crystal & symmetry & case & method & remark & electron effective mass m* [mₑ] & experiment \\
\hline
Cd5OS4 & I-4m2 & - & mTASK & - & 0.22 & - \\
NaPbTiBiO6 & F-43m & - & mBJ & - & 0.33 & - \\
C5H4P2O3Se2 & P-1 & - & DFT-LDA & doubtful & 2.54 & - \\
ZrP2O6H2 & P-3m1 & +0.8% biaxial strain in the (0001) plane & HLE17 & doubtful & 1.54 & - \\
SrY2Cl8 & P4/mmm & - & r2SCAN meta-GGA & - & 1.03 & - \\
BeCdGeO4 & I-4 & - & r2SCAN meta-GGA & - & 0.33 & - \\
bismuth oxyselenide & I4/mmm & -1.6% uniaxial strain along [100] & r2SCAN meta-GGA & - & 0.19 & unstrained Bi2O2Se (I4/mmm): electron mass 0.37 m_e (along c) \\
Na2InGaS4 & Amm2 & - & sX-LDA & - & 0.23 & - \\
ZnGa2SeTe3 & C2 & - & DFT (PBEsol) & - & 0.20 & - \\
C14H4S12 & P-1 & - & rVV10 & - & 2.46 & - \\
BiBr3 & P21/c & -1% uniaxial strain along [010] & vdW-DF2 & - & 0.66 & - \\
chalcopyrite AgAlS2 & I-42d & - & r2SCAN meta-GGA & - & 0.24 & - \\
MgZnO2 & C2/m & - & DFT (PBEsol) & - & 0.27 & - \\
Ag2HgGeSSe3 & Cm & - & r2SCAN meta-GGA & doubtful: the gap is so narrow that the bands may be inverted & 0.06 & - \\
C18H8N4S2 & C2/m & - & r2SCAN+D3(BJ)-ATM & - & 1.78 & - \\
MgIn2HfO6 & R-3 & -0.5% uniaxial strain along [1-100] & optB88-vdW & - & 0.34 & - \\
C4H9PO4S & Pc & +3% uniaxial strain along [001], other dimensions held & rVV10 & doubtful & 3.68 & - \\
LuAuO2 & R-3m & - & r2SCAN meta-GGA & - & 0.61 & - \\
Al5P2Sb3 & Imm2 & - & TASK & - & 0.35 & - \\
selenium monoxide & Ama2 & - & r2SCAN-L & - & 0.29 & - \\
CaLa2SnO6 & R-3 & - & SCAN & - & 0.62 & - \\
KZnInCl6 & P312 & - & HSE06 hybrid DFT & - & 0.63 & - \\
C2H4O2SSe & Pc & -3% uniaxial strain along [010] & r2SCAN+D3(BJ) & - & 1.06 & - \\
TiSnPtS6 & R3 & - & r2SCAN+D3(BJ) & - & 1.22 & - \\